DFT results

Formula	Space group	System	Functional	Remark	Maximum zone-center phonon frequency (no LO-TO splitting) [cm⁻¹]	lab value
Ba2GaTaO6	P4/mmm, #123	-1.2% biaxial strain in the (100) plane	MACE-MPA-0 (machine-learned potential)	without LO-TO splitting	693	-
zirconium(IV) silicate	Cmmm, #65	-	PET-OMat-S+D3(BJ) (machine-learned potential)	without LO-TO splitting	836	ZrSiO4 (zircon, tetragonal, I41/amd): highest zone-centre phonon 1008 cm⁻¹ (Raman spectroscopy)
Sc3SnC	Pm-3m, #221	-	r2SCAN	without LO-TO splitting	503	-
PbCaZr2O6	P4/mmm	-	LDA	without LO-TO splitting	812	-
Al2Cu	P-3m1, #164	+1% uniaxial strain along [1-100]	EAM (force field)	doubtful: it relaxed to a cell whose proportions differ from the given one's by over 8%; without LO-TO splitting	327	-
Y5Si3Ge	P63/mcm, #193	-	PET-MAD-S 1.6 (machine-learned potential)	without LO-TO splitting	259	-
TiTa	Cmmm, #65	+2% biaxial strain in the (001) plane	EAM (force field)	without LO-TO splitting	244	-
ordered Ge0.75Si0.25	P-3m1, #164	-0.8% uniaxial strain along [0001]	PBE	without LO-TO splitting	385	-
copper(I) aluminate	P4mm, #99	-	MACE-MPA-0 (machine-learned potential)	without LO-TO splitting	718	CuAlO2 (delafossite, R-3m): highest zone-centre phonon 767 cm⁻¹ (powder, Raman spectroscopy)
HgMgS2	P3m1	+2% uniaxial strain along [0001], other dimensions held	PBE	without LO-TO splitting	301	-
La2NiZnSb4	P-4m2, #115	-	MACE-MPA-0 (machine-learned potential)	without LO-TO splitting	172	-
FePtPdNi	P2/m, #10	-	PET-OMat-S (machine-learned potential)	without LO-TO splitting	261	-
ScAl3O6	R3, #146	-	MACE-MPA-0+D3(BJ) (machine-learned potential)	without LO-TO splitting	726	-
Pb2OSe	P-4m2, #115	-	LDA	without LO-TO splitting	175	-
PbZnSSe	Pmm2	-	PBE	without LO-TO splitting	233	-
PtPdSi	F-43m, #216	on the lattice of PtNiSi	r2SCAN	without LO-TO splitting	403	-
HfTaNb2N4	P2/m, #10	-	PET-OMAD-S (machine-learned potential)	without LO-TO splitting	608	-
hcp copper	P63/mmc, #194	-	SevenNet-l3i5 (machine-learned potential)	without LO-TO splitting	269	-
Ti2NbCN2	I4mm, #107	-	PET-OMat-S (machine-learned potential)	without LO-TO splitting	669	-
ordered Sn0.5Ge0.5O2	Cmmm, #65	+1.5% uniaxial strain along [100]	PBE	without LO-TO splitting	734	-
romarchite (tin(II) oxide)	-	-0.8% biaxial strain in the (100) plane	LDA	without LO-TO splitting	474	-
Ca2OsH6	Fm-3m, #225	on the lattice of Sr2OsH6	PBEsol	without LO-TO splitting	1897	-
titanium monosilicide	Cmmm, #65	-0.8% uniaxial strain along [001]	PBE	without LO-TO splitting	358	-
Ca2AgPb	Amm2, #38	-	PBE	without LO-TO splitting	177	-